Q: What does PBEsol give for proustite silver thioarsenite (+1.5% [0001] uniaxial strain)?
A: The electron effective mass m* is 0.45 m_0.

Q: What does PBEsol give for HfNb5N6 (hafnium niobium nitride) (P-6m2, hexagonal) (in the HfZr5N6 lattice)?
A: The average nearest-neighbor distance ⟨dNN⟩ is 2.263 Å and the avg. NN distance at the Nb site (6 neighbors) is 2.265 Å.

Q: What does PBEsol give for rutile germanium dioxide ((001) plane strained biaxially by +1%, remaining dimensions unchanged)?
A: The strain energy is 2.316 meV atom⁻¹ and the mean in-plane stress σ∥ (positive = tensile) is 4.366 GPa.

Q: What does PBE give for Ba3HfZr2O9 (barium hafnium zirconium oxide) (Cmmm, orthorhombic) (remark: doubtful)?
A: The hole eff. mass (directional harmonic avg.) is 1.152 m_0.

Q: What does PET-MAD-S 1.6 (machine-learned potential) give for TiSiC2 (P3m1)?
A: The enthalpy of formation is -0.27 eV atom⁻¹.

Q: What does rev-vdW-DF2 give for BiMnS3 (bismuth manganese sulfide) (C2/m, monoclinic)?
A: The a is 6.411 Å, the lattice parameter b is 10.92 Å, the c-axis length is 6.578 Å, the density ρ is 5.522 g/cc, the average nearest-neighbor distance ⟨dNN⟩ is 2.408 Å and the conventional unit-cell parameter β is 109.9 °.

Experiment gives unstrained InS (β, orthorhombic) a smallest direct gap of 2.58 eV.
Q: What does HSE06 give for indium monosulfide (I4/mcm, tetragonal) (+2.25% [110] uniaxial strain)?
A: The calculated minimum direct energy gap is 0.738 eV.

Q: What does PBEsol give for intermetallic FeCo2Mn (Pmmm, orthorhombic) (in the FeCo2Pt lattice)?
A: The DOS within ~0.2 eV of EF is 1.591 states/eV per atom, the Fermi-surface average of vF is 2.055 10⁵ m/s, the spin polarisation in the vicinity of the Fermi level is -6.55 % and the largest atomic spin magnetic moment is 2.774 μ_B.

Q: What does PBE give for a 2D sheet of Ge4SSeTe2?
A: The hole eff. mass (directional harmonic avg.) is 0.162 m_0.

Task: estimate the LDA result for Ga2In3P3As2 (Imm2, orthorhombic).
Answer: volume per atom 23.6 Å^3/atom

Task: estimate the PBE+U result for EuRh9Ge4 (europium rhodium germanide) (I4/mcm, tetragonal).
Answer: magnetization M 0.50 μB/atom

Task: estimate the r²SCAN result for PbCdSTe (R3m, rhombohedral) (remark: without LO-TO splitting).
Answer: maximum zone-center phonon frequency (no LO-TO splitting) 181 1/cm

Q: What does SevenNet-l3i5 (machine-learned potential) give for WMoGe2Si2 (Cm) (-1% biaxial strain in the (010) plane)?
A: The volume per atom is 14.5 Å^3/atom.

Task: estimate the PBEsol result for CdTl2GeTe4 (I-42m, tetragonal) (+1% [001] uniaxial strain) (remark: doubtful).
Answer: minimum optical phonon frequency ω_min at the Γ point (imaginary modes negative) -47.20 1/cm

Measurements on Al2SiO5 (P-1) find a = 7.126, b = 7.852, c = 5.572 Å (single crystal, single-crystal X-ray diffraction, on the paper's own axes) and a density of 3.67 g/cm³ (kyanite, Cr-bearing).
Task: estimate the PBE result for kyanite (Al2SiO5).
Answer: a 5.654 Å, lattice parameter b 7.228 Å, c-axis length 7.963 Å, density ρ 3.513 g/cc, average nearest-neighbor distance ⟨dNN⟩ 1.741 Å and minimum Al–neighbor distance d_min 1.841 Å

Q: What does WC give for K2TaNbSe6 (Fm-3m) (at 4 GPa)?
A: The volume per atom is 24.9 Å^3/atom.

Q: What does PBE+D3(BJ) give for In2GaAlO6 (P-6m2)?
A: The minimum optical phonon frequency ω_min at the Γ point (imaginary modes negative) is 85.15 1/cm.

Task: estimate the LDA result for MoReS4 (molybdenum rhenium sulfide) (P-6m2, hexagonal).
Answer: DOS within ~0.2 eV of EF 0.616 states/eV per atom and largest atomic spin magnetic moment 0.000 μ_B

In experiments on RuTi (Pm-3m), the volume is 14.42 Å³/atom (diffraction).
Q: What does PBE give for B2 RuTi?
A: The volume per atom is 14.6 Å^3/atom.

Task: estimate the PBE result for Zn2Ni3O5 (zinc nickel oxide) (R-3m, rhombohedral) (without spin polarization).
Answer: volume per atom 9.5 Å^3/atom

Task: estimate the PBE result for L12 SnMg3.
Answer: DOS within ~0.2 eV of EF 0.407 states/eV per atom, Fermi-surface average of vF 9.648 10⁵ m/s, modulus of rigidity (Hill average) 23.14 GPa, aggregate Young's modulus Y (VRH) 58.86 GPa, single-crystal elastic constant C11 77.42 GPa and single-crystal elastic constant C12 25.70 GPa

In the lab, SiC (phase not stated) shows a bulk modulus of 210 GPa (polycrystal, 298 K).
Task: estimate the PBEsol result for 2H-SiC (P63mc).
Answer: bulk modulus K 222 GPa

Q: What does LDA give for TaMo5N6 (tantalum molybdenum nitride) (C2/m, monoclinic) ((001) plane strained biaxially by +3%, remaining dimensions unchanged)?
A: The DOS within ~0.4 eV of EF is 0.435 states/eV per atom, the strain energy is 42.84 meV atom⁻¹ and the mean in-plane stress σ∥ (positive = tensile) is 22.57 GPa.

Q: What does MACE-MPA-0 (machine-learned potential) give for Mg4CdPdAs4 (Pm)?
A: The bulk modulus K is 56 GPa.

Q: What does PBEsol give for BaSrZr2O6 (barium strontium zirconium oxide) (Imm2, orthorhombic) (under 16 GPa) (remark: doubtful)?
A: The hole eff. mass (directional harmonic avg.) is 0.810 m_0.

Q: What does r²SCAN give for Ge7Se6Te (C2/m, monoclinic) (under 4.5 GPa) (remark: doubtful)?
A: The shortest Se–neighbor distance in the first coordination shell is 2.725 Å and the longest center-to-vertex distance in the Se coordination polyhedron is 2.802 Å.

Task: estimate the PBEsol result for Ba2HgGa2O6 (barium mercury gallium oxide) (R-3m, rhombohedral).
Answer: electron effective mass m* 0.21 m_0

Task: estimate the PET-OMat-S (machine-learned potential) result for a 2D sheet of MoWS2Se2 (remark: without LO-TO splitting).
Answer: maximum zone-center phonon frequency (no LO-TO splitting) 396 1/cm

Task: estimate the PBEsol result for PbCd2Te3 (lead cadmium telluride) (P3m1, trigonal).
Answer: electron effective mass m* 0.18 m_0

Q: What does LDA give for Al3AsSb2 (P3m1, trigonal)?
A: The minimum optical phonon frequency ω_min at the Γ point (imaginary modes negative) is 48.21 1/cm.

Q: What does rVV10 give for AlGa2BN4 (Cm, monoclinic) (under 4.5 GPa)?
A: The longest center-to-vertex distance in the N coordination polyhedron is 1.826 Å and the (V − V0)/V0 is -12.87 %.

Q: What does SevenNet-0 (machine-learned potential) give for ZnZr4GeC2 (P-6m2, hexagonal)?
A: The bulk modulus K is 117 GPa.